Compound & Symmetry & System & Method & Remark & Volume [Å³/atom] & lab value \\
\hline
TiCuZn & P4mm, tetragonal & - & SOGGA & - & 13.6 & - \\
Pb$_4$SeTe$_3$ & P4/mmm, tetragonal & under biaxial strain of -3% in the (110) plane & r2SCAN+rVV10 & - & 31.1 & - \\
SrZnO2 & R-3m & +1.2% biaxial strain in the (0001) plane & rigid-ion Morse (force field) & doubtful: it relaxed to a cell whose proportions differ from the given one's by over 8% & 20.0 & unstrained SrZnO2 (Pnma): volume = 13.90 Å³/atom (diffraction) \\
Mg$_3$Te$_2$S & Cc, monoclinic & pressure: 1.5 GPa & r²SCAN & - & 28.6 & - \\